- Al2GeS [I-42d], -1.5% (110) biaxial strain: HSE06 hybrid DFT (remark: without LO-TO splitting) top zone-centre optical mode 408 cm^-1
- rhombohedral BaTiO3, at 10 GPa: r2SCAN meta-GGA (remark: doubtful: two programs disagree under PBEsol; without LO-TO splitting) top zone-centre optical mode 510 cm^-1 [experimental value: BaTiO3 (R3m) at ambient pressure: highest zone-centre phonon 522 cm⁻¹ (single crystal, Raman scattering)]
- ordered AlP0.5As0.5 [Pmc21]: DFT (PBEsol) (remark: without LO-TO splitting) top zone-centre optical mode 422 cm^-1
- Sr2CaNi3Si6 [C2/m]: HSE06 hybrid DFT (remark: without LO-TO splitting) top zone-centre optical mode 361 cm^-1
- In5Al2As5Sb2 [R3m]: PET-MAD-S 1.6 (machine-learned potential) (remark: without LO-TO splitting) top zone-centre optical mode 363 cm^-1
- kotulskite (PdTe): r2SCAN meta-GGA (remark: without LO-TO splitting) top zone-centre optical mode 167 cm^-1
- GeSc4STe6 [P-3m1]: rVV10 (remark: without LO-TO splitting) top zone-centre optical mode 254 cm^-1
- Mg2ZnO3 [Cc], -1.2% biaxial strain in the (001) plane: r2SCAN meta-GGA (remark: without LO-TO splitting) top zone-centre optical mode 567 cm^-1
- Ir4Ni [R-3m], -2% biaxial strain in the (0001) plane: DFT (PBEsol) (remark: without LO-TO splitting) top zone-centre optical mode 266 cm^-1
- MgTiGa2 [P4/mmm], +1.6% uniaxial strain along [001]: DFT (PBEsol) (remark: without LO-TO splitting) top zone-centre optical mode 325 cm^-1
- Bi2STeCl2 [P3m1], ε_[0001] = +1%, uniaxial: rVV10 (remark: without LO-TO splitting) top zone-centre optical mode 237 cm^-1
- MgV2O6 [C2/m], +0.8% (001) biaxial strain: DFT (PBEsol) (remark: doubtful: this method may have relaxed the cell to another structure than the given one; without LO-TO splitting) top zone-centre optical mode 1001 cm^-1 [experimental value: unstrained MgV2O6 (C2/m): highest zone-centre phonon 925 cm⁻¹ (powder, Raman)]